First-principles data

We ran SevenNet-0 (machine-learned potential) on PtCo4Ni3 (Pmm2) (remark: without LO-TO splitting) and found that its maximum zone-center phonon frequency (no LO-TO splitting) is 267 1/cm. We ran GGA-PBEsol on MgTl2CdF6 (P4/mmm) and found that its GH is 25.50 GPa, its VRH Young's modulus is 68.35 GPa, its stiffness matrix element C11 is 123.9 GPa, its stiffness matrix element C12 is 47.47 GPa and its stiffness matrix element C13 is 44.77 GPa. As measured, SiO2 (Cc) has a = 18.54, b = 4.99, c = 23.83 Å (X-ray diffraction, on the paper's own axes). As measured, unstrained SiO2 (tridymite (monoclinic), Cc) has a density of 2.27 g/cm³. We ran HSE06 on silica (Cc) (-0.75% equibiaxial strain in (001)) and found that its a-axis length is 5.061 Å, its unit-cell edge length b is 8.711 Å, its lattice parameter c is 8.393 Å, its volumetric mass density is 2.158 g/cm^3, its average distance from each atom to its closest neighbor is 1.605 Å and its shortest O nearest-neighbour distance is 1.602 Å. Experimentally, unstrained BaBiO3 (R-3) has a volume of 16.58 Å³/atom (diffraction). We ran CHGNet 0.3.0 (machine-learned potential) on rhombohedral BaBiO3 (R-3) (-2% uniaxial strain along [0001]) and found that its V/N is 17.1 Å3/atom. When MgHf2Pt4Zn (R-3m) is calculated with r²SCAN, the E_form is -0.99 eV atom⁻¹. We ran GGA-PBEsol on Ca2PdAu3In2 (P3m1) (-1% biaxial strain in the (0001) plane) and found that its V/N is 21.0 Å3/atom. We ran PET-OMat-S (machine-learned potential) on AgLiCdSiSe4 (I-4) and found that its compression modulus is 39 GPa. As measured, SrO (Fm-3m) has a volume of 14.99 Å³/atom (diffraction). When strontium oxide (P63/mmc) is calculated with GGA-PBEsol, the V/N is 16.6 Å3/atom. We ran r²SCAN on Na5AuAs2 (R-3m) and found that its E_form is -0.57 eV atom⁻¹. When Th4N2Bi2SO (C222) (+0.5% equibiaxial strain in (100)) is calculated with GGA-PBEsol, the theoretical Eg^dir is 0.163 eV. When Co2PtNi (P4/mmm) is calculated with GGA-PBEsol, the net magnetic moment μ is 1.15 Bohr magnetons per atom. When C9H3Cl2NO2S (C2/c) (under 3 GPa pressure) is calculated with rVV10 (remark: doubtful), the harmonic average of the effective mass of holes over crystal directions is 3.736 m_0.